Calculated properties

Pb3ZrTi2O9 (P4mm), +1% biaxial strain in the (001) plane by DFT-PBE -> effective mass of electrons 0.82 m_0
TaMoN2 (P-6), +1% uniaxial strain along [11-20] by DFT-PBE -> volume per atom 11 Å3/atom
AgHfTi (I4mm), (100) plane strained biaxially by +0.5% by DFT-PBEsol -> DOS within ~0.2 eV of E_F 0.514 states/eV per atom, average band velocity magnitude at E_F 3.986 10⁵ m/s, strain energy per atom 0.477 meV atom⁻¹, mean biaxial stress (tension positive) 1.003 GPa
KNaO3Ti (C2/c), uniaxially strained by -3% along [010] by DFT-PBEsol -> cell length a 5.809 Å, b lattice parameter 10.66 Å, c lattice constant 5.471 Å, ρ_calc 3.121 g/cm3, mean nearest-neighbour distance 2.053 Å, shortest center-to-vertex distance in the Na coordination polyhedron 2.220 Å
Ge2Ru6Si (P-6) by PET-OMat-S (machine-learned potential) (remark: without LO-TO splitting) -> highest-frequency Γ mode without LO–TO splitting 402 cm-1
Ba2O6SnZr (P4/mmm) by DFT-r2SCAN -> effective mass of electrons 0.39 m_0
ordered PbHf0.5Ti0.5O3 (P4/mmm) by DFT-PBE (remark: doubtful: the differences between the cells may be largely numerical noise or rounding) -> effective mass of electrons 0.78 m_0
O5S4W3 (Amm2) by rev-vdW-DF2 -> formation energy -1.3 eV per atom
O3RuSr (I4/mcm), uniaxially strained by +1.2% along [100] by DFT-PBEsol -> DOS within ~0.2 eV of E_F 0.561 states/eV per atom, electron spin polarization in an energy window around E_F -18.86 %, maximum site-projected spin moment 1.081 μB, strain energy per atom 0.936 meV atom⁻¹, σ (uniaxial, tension positive) 2.218 GPa; vs experimental value: unstrained O3RuSr (perovskite, Pnma): ordered moment = 1.4 μB (for Ru, neutron diffraction)
Br4FeRb (P4/mmm) by DFT-r2SCAN (remark: doubtful: it includes the strain energy of another functional's geometry) -> formation energy -1.2 eV per atom
PbFCl-type CaClF by r²SCAN+D3(BJ) -> volume per atom 17 Å3/atom; vs experimental value: volume = 17.23 Å³/atom (diffraction)
ordered ZnS0.6Se0.4 (Cm) by DFT-r2SCAN -> shortest center-to-vertex distance in the S coordination polyhedron 2.330 Å, maximum distance from S to its first-shell neighbors 2.351 Å